Calculated properties

Experimentally, unstrained Sn (Fd-3m) has a volume of 34.19 Å³/atom (diffraction). According to GFN1-xTB (tight binding), alpha-Sn (biaxially strained by +1% in the (110) plane) has a volume of 35 Å³/atom.
At the MACE-MPA-0 (machine-learned potential) level, TaNbW2Mo8 in P-1 (-1.2% biaxial strain in the (100) plane) shows a volume of 16 Å³/atom.
As measured, unstrained Y2O3 (Ia-3) has a volume of 14.87 Å³/atom (diffraction). According to PBEsol, A-type Y₂O₃ (under uniaxial strain of +0.75% in the [1-100] direction) has a volume of 13 Å³/atom.
According to HSE06, Sn4SiGe5 in Imm2 (-1% biaxial strain in the (010) plane) has a volume of 27 Å³/atom.
At the PET-OMat-S (machine-learned potential) level, Sc2HfGa5 in I4mm shows a volume of 18 Å³/atom.
At the PET-OMAD-S (machine-learned potential) level, GeSiO₄ in Cmmm (under 16 GPa) shows a volume of 8 Å³/atom.
At the HSE06 level, Co₃IrSb₄TeSe₃ in R3 shows a volume of 19 Å³/atom.
Experiment gives unstrained Ca3GeO (Pm-3m) a volume of 21.14 Å³/atom (diffraction). According to LDA, cubic antiperovskite Ca₃GeO (under uniaxial strain of +1.5% in the [001] direction) has a volume of 20 Å³/atom.